Q: What does DFT-r2SCAN give for Mo substituting for W (3-fold site) in HfWN2 (P-6) (16.7% Mo)?
A: The near-Fermi-level density of states (DOS, window half-width ≈ 0.4 eV) is 0.151 states/eV per atom.

Task: estimate the mTASK result for HgAl4Sb4Te (Cm).
Answer: calculated band gap 1.86 eV

Task: estimate the DFT-PBEsol result for Mg3IrAu2 (P4/mmm).
Answer: near-Fermi-level density of states (DOS, window half-width ≈ 0.2 eV) 0.283 states/eV per atom

Q: What does PBEsol+DMFT give for FeAl6 (No. 63)?
A: The largest local d moment surviving at long times in the paramagnet is 0.121 μB, the largest equal-time local magnetic moment of any d shell is 1.629 μB and the QP mass enhancement is 1.115.

Q: What does DFT-r2SCAN give for Mn substituting for Pt in Pt3Al (Pm-3m) (1 in 24)?
A: The unit cell dimension a is 3.889 Å, the average distance from the dopant site to its 12 nearest neighbors is 2.740 Å and the relative change in mean atomic volume is -0.034 %.

Task: estimate the DFT-r2SCAN result for FrCsMn2Br6 (P-6m2) (remark: not the ground state).
Answer: E_form -1.73 eV atom⁻¹

Task: estimate the sX-LDA result for a freestanding sheet of InSb3S6 (No. 36) (number of layers: 1).
Answer: conduction band minimum below the vacuum level 4.56 eV

Q: What does r2SCAN+rVV10 give for Cl substituting for S (site 7 of 7) in Mg3Pb5S7Se (No. 8) (1 of 21 replaced)?
A: The substitution energy is -0.27 eV.

Task: estimate the DFT-r2SCAN result for fluorite-type PtGa2 (No. 225).
Answer: unit cell dimension a 5.932 Å, density ρ 10.65 g/cm³, avg. NN distance r_NN 2.569 Å and mean nearest-neighbour (NN) distance of gallium for a coordination number of 4 2.569 Å
Measurements on it find a = 5.92 Å (fluorite, 298 K).

Q: What does DFT-HSE06 give for CaAuInGa (No. 12) (remark: doubtful: it includes the strain energy of another functional's geometry)?
A: The E_form is -0.58 eV atom⁻¹.

Task: estimate the r2SCAN+rVV10 result for a freestanding sheet of TaSe2 (No. 187) (number of layers: 1).
Answer: E_form -0.85 eV atom⁻¹

Q: What does r2SCAN+rVV10 give for Pb substituting for In (site 3 of 4) in In4Al3As2Sb5 (No. 8) (1 of 12 replaced)?
A: The substitution energy is 1.19 eV.

Q: What does DFT-PBEsol give for the (001) BaCaPb surface (No. 129) (d_slab = 8.4 Å)?
A: The E_surf is 0.37 J m⁻².

Task: estimate the r2SCAN+SOC result for Zn substituting for Pt in Ru2PtCuAl2 (P4/mmm) (1 in 4).
Answer: near-Fermi-level density of states (DOS, window half-width ≈ 0.4 eV) 0.751 states/eV per atom

Q: What does vdW-DF3-opt2 give for the (10-10) NbAuSe2 surface (No. 194) (d_slab = 8.9 Å) (remark: doubtful: it includes the strain energy of another functional's geometry)?
A: The E_surf is 0.92 J m⁻².

Task: estimate the HLE16 result for a neutral vacancy on the P sublattice (next to 4 In) in ordered In0.75Ga0.25P0.75As0.25 (No. 38) (32-atom supercell) (remark: doubtful: the moment doesn't fit the electron count, so bands are partly filled on this k-mesh).
Answer: total spin magnetic moment of the cell 0.877 μB and largest on-site spin moment 0.139 μB

Task: estimate the DFT-HSE06 result for the (001) ZrMoGe surface (No. 62) (d_slab = 8.3 Å).
Answer: WF 4.21 eV

Q: What does r2SCAN0 give for CsRbAgAuSSe (No. 1) (remark: doubtful: it includes the strain energy of another functional's geometry)?
A: The mixing enthalpy with respect to Amm2 CsRbAg2SSe and Amm2 CsRbAu2SSe is -11.04 meV/atom.

Task: estimate the MACE-MPA-0 (machine-learned potential) result for Ag substituting for Ni in ScNi2Zn10 (No. 2) (1 of 4 replaced).
Answer: substitution energy 0.75 eV

Task: estimate the DFT-PBEsol result for ordered YGa1.5Sc0.5N3 (No. 5).
Answer: hole eff. mass (directional harmonic avg.) 0.422 m_0

Q: What does PBEsol+DMFT give for the (10-10) surface of Zr3IrNi2Zn3 (P-62m) (6.1 Å film)?
A: The largest local d moment surviving at long times in the paramagnet is 0.060 μB, the largest equal-time local magnetic moment of any d shell is 1.010 μB and the QP mass enhancement is 1.049.

Task: estimate the DFT-PBEsol result for a neutral Nb-on-Al antisite (site 1 of 3) in Nb2MoAl3N6 (P3m1) (48-atom cell, from the pure elements).
Answer: defect formation enthalpy ΔH_f 0.59 eV

Task: estimate the DFT-PBEsol result for H4Mn2P2SO9 (No. 1) (closely spaced dopants) (remark: not the ground state).
Answer: total spin magnetic moment of the cell 16 μB, largest on-site spin moment 3.329 μB and pair interaction energy (negative = attractive) 0.110 eV

Task: estimate the DFT-HSE06 result for rhombohedral BaTiO3.
Answer: unit cell dimension a 5.664 Å and c 6.984 Å
When it is measured, a = 5.654, c = 6.954 Å (diffraction).

Q: What does LAK give for Y6NiSi2 (No. 189)?
A: The near-Fermi-level density of states (DOS, window half-width ≈ 0.4 eV) is 1.141 states/eV per atom.

Task: estimate the DFT-HSE06 result for the (101) BaFe2Si2 surface (No. 139) (d_slab = 11.4 Å).
Answer: near-Fermi-level density of states (DOS, window half-width ≈ 0.2 eV) 0.311 states/eV per atom, electron spin polarization in an energy window around E_F 39.43 % and largest on-site spin moment 2.882 μB

Q: What does DFT (LDA) give for the (10-10) surface of La3In2Ga (P-3m1) (9.4 Å film) (remark: doubtful: it includes the strain energy of another functional's geometry)?
A: The E_surf is 0.99 J m⁻².

Q: What does DFT-r2SCAN give for VB2F8 (No. 12)?
A: The largest on-site spin moment is 2.725 μB.

Q: What does DFT-HSE06 give for the (11-20) RbCaCl3 surface (No. 161) (d_slab = 3.8 Å)?
A: The avg. NN distance r_NN is 2.752 Å, the film thickness (nucleus to nucleus) is 2.401 Å and the shortest interatomic distance is 2.589 Å.

Q: What does DFT-r2SCAN give for Cl substituting for S in Sc2S (No. 186) (1 of 8 replaced)?
A: The unit cell dimension a is 3.529 Å, the c is 11.51 Å, the average distance from the dopant site to its 6 nearest neighbors is 2.642 Å and the relative change in mean atomic volume is -0.014 %.

Task: estimate the HISS+SOC result for the (100) surface of BaMg2As2 (I4/mmm) (8.6 Å film).
Answer: ionisation energy 4.37 eV

Q: What does optB86b-vdW give for Pd3NiSi4 (No. 6)?
A: The near-Fermi-level density of states (DOS, window half-width ≈ 0.4 eV) is 0.296 states/eV per atom.